According to DFT-LDA, CaCdF$_4$ (P4/mmm, no. 123) ((100)-plane biaxial strain: -1.6%) (remark: doubtful) has a lowest ω$_{opt}$(Γ) (< 0 if imaginary) of 145.9 1/cm.

According to GGA-PBE, LuGa$_3$O$_6$ (Cm, no. 8) ((010)-plane biaxial strain: -1.2%) (remark: doubtful) has a harmonic average of the effective mass of holes over crystal directions of 0.991 m₀.

At the GGA-PBE level, Sc7YN8 (C2/m) shows an avg. NN distance at the Y site (6 neighbors) of 2.357 Å.

According to r2SCAN+rVV10, ScAlBN$_3$ (P3m1, no. 156) (remark: doubtful) has a harmonic average of the effective mass of holes over crystal directions of 0.693 m₀.

At the PET-OMat-S (machine-learned potential) level, antiperovskite Sc$_3$AlN (remark: without LO-TO splitting) shows a maximum zone-center phonon frequency (no LO-TO splitting) of 496 1/cm.

According to r²SCAN, Ca2AuN (calcium gold nitride) (Fm-3m, No. 225) (5 GPa) has a harmonic average of the effective mass of holes over crystal directions of 0.245 m₀.

At the rigid-ion Morse (force field) level, MgZnGe2O6 (R3) (+3% biaxial strain in the (0001) plane) shows a V/N of 10.3 A^3/atom.

According to r²SCAN, GeSi3C3Sn (Cm) (-0.5% biaxial strain in the (100) plane) has a lattice parameter a of 11.09 Å, a lattice parameter b of 3.347 Å, a lattice constant c of 5.990 Å, a calculated density of 4.719 g cm⁻³, an avg. NN distance r$_{NN}$ of 1.980 Å and a shortest Ge–neighbor distance in the first coordination shell of 2.265 Å.

According to DFT-LDA, GeSi (Fm$\bar{3}$m, no. 225) has a DOS within ~0.2 eV of E$_F$ of 0.423 states/eV per atom, a mean Fermi speed of 14.09 10⁵ m/s, a shear modulus (VRH average) of 32.55 GPa, a Hill Young's modulus E$_H$ of 87.52 GPa, an elastic constant C$_{11}$ of 192.8 GPa and an elastic constant C$_{12}$ of 44.25 GPa.

At the HSE level, an ultrathin sheet of PtS$_2$ shows a calculated direct band gap of 2.859 eV.

According to GFN1-xTB (tight binding), NbW$_3$Se$_8$ (P$\bar{6}$m2, no. 187) has a DOS within ~0.4 eV of E$_F$ of 0.291 states/eV per atom, a shear modulus (VRH average) of 29.51 GPa, a Hill Young's modulus E$_H$ of 74.99 GPa, an elastic constant C$_{11}$ of 154.3 GPa, an elastic constant C$_{12}$ of 28.43 GPa and an elastic constant C$_{13}$ of 13.91 GPa.

According to PBE0@PBE, AuTeI (P2$_1$/c, no. 14) (+3% (010) biaxial strain, out-of-plane dimension fixed) has a calculated electronic band gap of 2.08 eV. Measurements on unstrained AuTeI (P21/c) find an optical gap of 0.9 eV (approximate value, spectral reflectance).

At the GGA-PBE level, HfWMo2N4 (P2/m) shows a lattice parameter a of 4.996 Å, a lattice parameter b of 2.922 Å, a lattice constant c of 5.779 Å, a calculated density of 12.01 g cm⁻³, an avg. NN distance r$_{NN}$ of 2.198 Å and a β (conventional cell) of 90.31 °.

At the GGA-PBE level, Sr$_2$TiSnO$_6$ (I4/m, no. 87) (pressure: 2 GPa) shows a lattice parameter a of 5.629 Å, a lattice constant c of 8.089 Å, a calculated density of 5.673 g cm⁻³, an avg. NN distance r$_{NN}$ of 2.108 Å, a shortest Ti–neighbor distance in the first coordination shell of 1.969 Å and a distance from titanium to the furthest atom in its first coordination sphere of 1.972 Å.

According to GGA-PBE, MgCdSn$_2$Se$_4$ (Cmmm, no. 65) (uniaxial strain ∥ [001]: -0.8%) has a DOS within ~0.2 eV of E$_F$ of 0.152 states/eV per atom, a strain energy of 0.315 meV per atom and a uniaxial stress σ (positive in tension) of -0.467 GPa.

According to rev-vdW-DF2, NaCl-type CuO has a DOS within ~0.2 eV of E$_F$ of 0.744 states/eV per atom and a mean Fermi speed of 4.574 10⁵ m/s.

At the PBE+U level, Cs$_2$LiMn$_3$F$_{12}$ (R$\bar{3}$m, no. 166) shows an E$_f$ of -2.97 eV atom⁻¹.

According to DFT-LDA, CaC2-type SrC$_2$ has a calculated direct band gap of 2.329 eV.

According to PBE+D3(BJ), NaH (Fm-3m) (remark: doubtful; without LO-TO splitting) has a maximum zone-center phonon frequency (no LO-TO splitting) of 635 1/cm. As measured, it has a highest zone-centre phonon of 500.3 cm⁻¹ (powder, zone-centre TO phonon).

According to SevenNet-l3i5 (machine-learned potential), ScCuOTe (Pmm2) (+1% biaxial strain in the (001) plane) has a strain energy of 1.864 meV per atom and an average in-plane stress (tensile positive) of 1.602 GPa.

According to DFT-LDA, HgMnTe$_2$ (P$\bar{4}$m2, no. 115) ((001)-plane biaxial strain: +1.5%) has a largest on-site spin moment of 3.931 Bohr magnetons, a strain energy of 1.650 meV per atom and an average in-plane stress (tensile positive) of 0.595 GPa.

At the PET-OMat-S (machine-learned potential) level, KMgSb (P4/nmm, no. 129) ((001)-plane biaxial strain: -3%) shows a V/N of 31.4 A^3/atom. When unstrained KMgSb (P4/nmm) is measured, the volume is 31.65 Å³/atom (diffraction).

According to PBE+D3(BJ), BiSbSe$_3$ (R3m, no. 160) has an elastic constant C$_{44}$ of 29.93 GPa.

At the PET-OMat-S (machine-learned potential) level, RuCo$_2$Ni$_2$Si$_{10}$ (R3m, no. 160) ((0001)-plane biaxial strain: +2.4%) shows a V/N of 13.8 A^3/atom.

According to PBEsol+SOC, NiPt$_3$GeSi$_3$ (Pm, no. 6) ((010)-plane biaxial strain: -3.6%) has a DOS within ~0.2 eV of E$_F$ of 0.295 states/eV per atom.

At the PBE+D3(BJ) level, SnSiO$_4$ (F222, no. 22) ((001)-plane biaxial strain: -3%) (remark: doubtful) shows a harmonic average of the effective mass of holes over crystal directions of 2.042 m₀.

At the GGA-PBE level, an ultrathin sheet of In$_4$Te$_2$SeS (uniaxial strain ε$_{xx}$ = -0.75%, x ∥ shortest lattice vector) shows a lattice parameter a of 4.151 Å, a lattice parameter b of 7.249 Å, an avg. NN distance r$_{NN}$ of 2.725 Å, a thickness d from the bottommost to the topmost atom of 5.526 Å, a shortest Se–neighbor distance in the first coordination shell of 2.707 Å and a distance from selenium to the furthest atom in its first coordination sphere of 2.726 Å.

According to DFT-LDA, MoZrSe$_4$ (P$\bar{6}$m2, no. 187) has a lowest ω$_{opt}$(Γ) (< 0 if imaginary) of 19.34 1/cm.

According to DFT-LDA, CsCl-type CsH (Pm$\bar{3}$m, no. 221) has a V/N of 24.4 A^3/atom. In experiments on CsH (Fm-3m), the volume is 32.40 Å³/atom (diffraction).

According to LDA (VWN), NaLaZr$_2$O$_6$ (Fm$\bar{3}$m, no. 225) has a calculated electronic band gap of 2.57 eV.

At the DFT-LDA level, InAl$_4$Sb$_5$ (R3m, no. 160) shows a calculated electronic band gap of 0.67 eV.

At the GGA-PBE level, monoclinic HfO2 (P21/c) (-1% biaxial strain in the (100) plane) shows a V/N of 11.7 A^3/atom. Measurements on unstrained HfO2 (P21/c) find a volume of 11.53 Å³/atom (diffraction).